Calculated properties

Se1 Ti1 (space group Pnma), -3.6% (001) biaxial strain by DFT-HSE06 → density of states within about 0.2 eV of the Fermi level 0.260 states/eV per atom
MgIn2SeSTe2 (space group P1), P1 order with 50% unlike pairs by PBE0+SOC (remark: doubtful: it includes the strain energy of another functional's geometry) → energy relative to the P1 order with 67% unlike pairs 16.80 meV/atom
Ag1 As2 Bi1 Se6, two-dimensional structure, lattice parameters set to AgP2BiSe6 values by AM05 (remark: doubtful) → ionization potential 5.53 eV
Au1 C2 Ge1 Hf4 (space group P-6m2), -3% (0001) biaxial strain by DFT-HSE06 → volume 15.5 Å³ per atom
Ca1 Mg1 Mo2 N6 (space group P1), +2% (010) biaxial strain by DFT-PBEsol (remark: doubtful: it relaxed to a cell whose proportions differ from the given one's by over 8%) → volume 14.1 Å³ per atom
B2 TiAu (space group Pm-3m), at 5 GPa by r2SCAN+rVV10 → density of states within about 0.2 eV of the Fermi level 0.777 states/eV per atom, mean Fermi velocity 3.603 10⁵ m/s, spin polarisation near the Fermi level 20.64 %, largest spin moment on one atom 0.859 μB [experiment: TiAu (orthorhombic Pmma) at ambient pressure: ordered moment 0.15 μB (for Ti, neutron diffraction)]
C10H10Br2N2Pd (space group C2/m), (100) biaxial strain, ε∥ = -3%, ε⊥ = 0 by rVV10 (remark: doubtful) → mean electron effective mass 1.63 electron masses
Au1 Li1 O4 Sr2 (space group P4/mmm) by vdW-DF-C09 → elastic constant C33 171.7 GPa, elastic constant C44 45.65 GPa, Poisson's ratio (Hill average) 0.262, longitudinal speed of sound in a polycrystal 5.121 km/s, transverse speed of sound in a polycrystal 2.909 km/s, elastic Debye temperature 401.0 K
D019 Fe3Ge by MS-PBEl → density of states within about 0.2 eV of the Fermi level 0.491 states/eV per atom, spin polarisation near the Fermi level -16.76 %, largest spin moment on one atom 2.252 μB [experiment: ordered moment 2 μB (hexagonal kagome, Mn3Sn type, for Fe)]
wurtzite ZnO (space group P63mc), +1.2% biaxial strain in the (10-10) plane by rSCAN → theoretical smallest direct gap 1.163 eV [experiment: unstrained ZnO (hexagonal, P63mc): band gap 3.35 eV]
Al2 Se1 Te1 (space group P-3m1) by GW (G0W0@r2SCAN) → theoretical smallest direct gap 2.660 eV
CdCrRh4Ga2 (space group P4/mmm) by DFT-PBEsol → transverse speed of sound in a polycrystal 2.652 km/s, elastic Debye temperature 367.9 K
N5 Ti1 Y4 (space group I4/m) by PET-MAD-S 1.6 (machine-learned potential) → formation energy -1.90 eV per atom
La4PdPt3Si4 (space group C2), +1% biaxial strain in the (001) plane by DFT-PBEsol → density of states within about 0.4 eV of the Fermi level 0.676 states/eV per atom, energy relative to the unstrained cell 2.191 meV/atom, mean in-plane stress, positive in tension 1.664 GPa
Cl2 Ni1 O1 Pt1 (space group C2/c) by DFT-r2SCAN → volume 18.4 Å³ per atom
Ba1 La1 Mn2 S5 (space group P4/mmm), at 2 GPa by DFT-PBEsol → lattice constant a 4.637 Å, lattice constant c 8.611 Å, density 4.899 g/cm³, mean distance to the nearest neighbour 2.485 Å, shortest distance from S to its first shell of neighbours 2.280 Å, longest distance from S to its first shell of neighbours 2.333 Å